Calculated properties

trigonal Rh$_{2}$In$_{2}$Sn [#164] by GAM -> mean atomic volume 20.2 A^3/atom
hexagonal SrMgAl$_{4}$ [#191], uniaxial strain ε = -2% along [11$\bar{2}$0] by mBEEF -> mean atomic volume 22.2 A^3/atom
cubic CoPdNi$_{4}$ [#216] by mBEEF -> mean atomic volume 11.5 A^3/atom
hexagonal MoN (molybdenum mononitride) [#194], uniaxial strain ε = +0.75% along [0001] by r2SCAN meta-GGA -> mean atomic volume 10.0 A^3/atom; vs experiment: unstrained MoN (P63mc): volume 10.01 Å³/atom (diffraction)